| formula | space group | case | theory | remark | top optical phonon [cm-1] | lab value |
|---|---|---|---|---|---|---|
| tetragonal Al2 As1 In2 P3 | P-4m2 | uniaxial [110] strain of +1.5% | GFN1-xTB (tight binding) | without LO-TO splitting | 365 | - |
| monoclinic C4 Nb3 Zr3 | C2 | - | PET-OMAD-S (machine-learned potential) | without LO-TO splitting | 665 | - |
| trigonal Al1 As2 Ga5 P4 | P3m1 | uniaxial [11-20] strain of -1% | r2SCAN | without LO-TO splitting | 464 | - |
| orthorhombic Al4 As1 P2 Sb1 | Amm2 | - | PBEsol | without LO-TO splitting | 412 | - |
| orthorhombic Au1 B2 Ti2 | Cmmm | - | PBEsol | without LO-TO splitting | 837 | - |
| ZnAl2S4 | P-42m | - | HSE06 | without LO-TO splitting | 483 | - |
| monoclinic As2 F2 H4 Sn1 | C2/m | - | r²SCAN+D3(BJ) | without LO-TO splitting | 2304 | - |
| tetragonal Au1 Cu2 Mg1 | I-4m2 | - | PET-OMAD-S (machine-learned potential) | without LO-TO splitting | 290 | - |
| monoclinic Co3 Ni1 Rh2 | C2/m | uniaxial [001] strain of -1% | r2SCAN | without LO-TO splitting | 280 | - |
| orthorhombic Ag1 Ge1 Rh1 S4 | Imma | - | PET-OMAD-S (machine-learned potential) | without LO-TO splitting | 406 | - |
| MgYPt2 | Fm-3m | - | LDA | without LO-TO splitting | 250 | - |
| cubic O4 W2 Zn1 | Fd-3m | - | r2SCAN | without LO-TO splitting | 757 | - |
| orthorhombic Ni3 Sr2 | Immm | - | PBEsol | without LO-TO splitting | 232 | - |
| γ-TaNO | - | uniaxial [001] strain of -3% | PBEsol | without LO-TO splitting | 954 | unstrained TaNO (P21/c): highest zone-centre phonon 835 cm⁻¹ (powder, Raman at ambient conditions) |
| PtAg3 | Pm-3m | +1% uniaxial strain along [111] | r2SCAN | without LO-TO splitting | 176 | - |
| orthorhombic O8 Si3 Sn1 | Pmmm | - | LDA | without LO-TO splitting | 956 | - |
| tetragonal Pb1 Se2 Sn1 | P4/mmm | under biaxial strain of +1.6% in the (001) plane, other dimensions fixed | PET-OMAD-S (machine-learned potential) | without LO-TO splitting | 91 | - |
| hexagonal Rb1 S4 Tl1 Y2 | P-6m2 | - | LDA | without LO-TO splitting | 315 | - |
| tetragonal Al5 Co1 La1 | P4/mmm | - | PBEsol | without LO-TO splitting | 381 | - |
| rhombohedral Ge1 Mg2 Se6 Sn1 | R3 | - | r2SCAN | without LO-TO splitting | 253 | - |
| monoclinic Cu1 Hg2 In1 Te4 | Cm | +3.6% (010) biaxial strain | MACE-MPA-0 (machine-learned potential) | without LO-TO splitting | 145 | - |
| rocksalt lead telluride | - | uniaxial [111] strain of +3.6% | PBEsol | without LO-TO splitting | 44 | unstrained PbTe (Fm-3m): highest zone-centre phonon 31.7 cm⁻¹ (a transverse optical mode, at 300 K) |
| orthorhombic silicon ditelluride | Ibam | under biaxial strain of +1.5% in the (001) plane, other dimensions fixed | vdW-DF3-opt1 | without LO-TO splitting | 394 | - |
| orthorhombic Hg4 S1 Se3 | Amm2 | uniaxial [010] strain of -4.5%, laterally clamped | MACE-MPA-0 (machine-learned potential) | without LO-TO splitting | 227 | - |
| rhombohedral Ge9 Si5 | R3m | - | r2SCAN | without LO-TO splitting | 475 | - |
| cubic Pt1 Sn1 Zr1 | F-43m | uniaxial [001] strain of -1.5% | PBEsol | without LO-TO splitting | 201 | - |
| orthorhombic Al1 Ga1 N1 P1 | P222_1 | - | PET-OMAD-S (machine-learned potential) | without LO-TO splitting | 553 | - |
| B5N4Sb | I-4 | - | GFN1-xTB (tight binding) | without LO-TO splitting | 1045 | - |
| In2Ga2Se3Te | Cm | - | SevenNet-0+D3(BJ) (machine-learned potential) | without LO-TO splitting | 254 | - |
| TlScF6 | R-3 | at 10 GPa | HSE06 | without LO-TO splitting | 610 | - |
| tetragonal Ca1 Cd1 Mg1 Si2 | I-4m2 | - | PBEsol | without LO-TO splitting | 423 | - |
| CrNi5 | P4/mmm | - | MACE-MPA-0 (machine-learned potential) | without LO-TO splitting | 267 | - |